DFT results

When orthorhombic CuInCaS3 [Cmcm, No. 63] is calculated with BEEF-vdW, the volume per atom is 20.5 Å^3/atom.
We ran DFT-PBEsol on tetragonal CdHgAgSiS4 [I-4, No. 82] and found that its volume per atom is 23.2 Å^3/atom.
We ran DFT-r2SCAN on rhombohedral BiInNa2I6 [R3, No. 146] ((0001)-plane biaxial strain: +0.5%) and found that its volume per atom is 42.1 Å^3/atom.
We ran DFT-r2SCAN on hexagonal CoRuMo [P63/mmc, No. 194] (ε_[1-100] = +0.75%, uniaxial) and found that its volume per atom is 13.1 Å^3/atom.
We ran DFT-PBEsol on rhombohedral In2ZnGeO6 [R3, No. 146] (ε_[0001] = -1.6%, uniaxial) and found that its volume per atom is 11.1 Å^3/atom.
When orthorhombic Ga2Cu2SeTe3 [Amm2, No. 38] is calculated with DFT-r2SCAN, the volume per atom is 26.1 Å^3/atom.
When monoclinic LiH3NCl [P21, No. 4] is calculated with HSE06+D3, the volume per atom is 11.6 Å^3/atom.
We ran OFR2 on tetragonal Ga2Cr5Ti [P-4m2, No. 115] and found that its volume per atom is 12.2 Å^3/atom.
In the lab, unstrained HgCu2GeS4 (I-42m) shows a volume of 19.84 Å³/atom (diffraction). We ran DFT (LDA) on stannite HgCu2GeS4 ((100)-plane biaxial strain: +2%) and found that its volume per atom is 19.1 Å^3/atom.
We ran PET-OMat-S (machine-learned potential) on rhombohedral Zn4Hg3S3Te4 [R3m, No. 160] and found that its volume per atom is 28.3 Å^3/atom.
We ran r²SCAN+rVV10+SOC on rhombohedral C4Cl3CoO4Ge [R3, No. 146] and found that its volume per atom is 18.7 Å^3/atom.
When tetragonal SnZn3Se4 [I-42m, No. 121] is calculated with PET-OMat-S (machine-learned potential), the volume per atom is 27.0 Å^3/atom.